First-principles data

Pd3Al (I4/mcm) by DFT (PBEsol) → volume per atom 14 Å3/atom
BaAl₂O₄ (Ama2) by r2SCAN+D4 → calculated band gap 4.6 eV [expt.: BaAl2O4 (P63): optical gap 6.5 eV (roughly, at 10 K, by ultraviolet excitation spectroscopy, on a powder)]